DFT results

C15 GdRh$_2$ / DFT (PBE) / ΔE$_f$: -0.71 eV per atom; vs measured: formation enthalpy = -196.2 kJ/mol (powder, direct synthesis calorimetry)
CaF2 [Fm-3m] / r2SCAN+rVV10 / calculated E$_{gap}$: 7.97 eV; vs measured: band gap = 12.1 eV
NaMgF$_3$ [Pnma] / revPBE / elastic tensor component C$_{33}$: 106 GPa / elastic tensor component C$_{44}$: 36.9 GPa / elastic tensor component C$_{66}$: 38.9 GPa
tetragonal U$_3$Si / DFT (LDA) / spin moment of uranium: 0.00 μB
monoclinic NiP$_2$ [C2/c] / vdW-DF-cx / lattice constant a: 6.336 Å / cell parameter along the b axis: 5.593 Å / cell length c: 5.601 Å / β angle: 119.74 °; vs measured: a = 6.374, b = 5.616, c = 5.629 Å (single crystal, 100 K, single-crystal X-ray diffraction, on the paper's own axes)
O'3-NaNiO$_2$ [C2/m] / MS2 / atomic volume: 9.8 Å³/atom; vs measured: volume = 9.98 Å³/atom (diffraction)
delafossite CoPdO$_2$ [R$\bar{3}$m] / DFT (PBEsol) / bulk modulus B: 233 GPa; vs measured: bulk modulus = 224 GPa (delafossite, 3rd-order Birch-Murnaghan fit, high-pressure XRD)
face-centered cubic Rh / MS2 / bulk modulus B: 297 GPa; vs measured: bulk modulus = 270.4 GPa (300 K)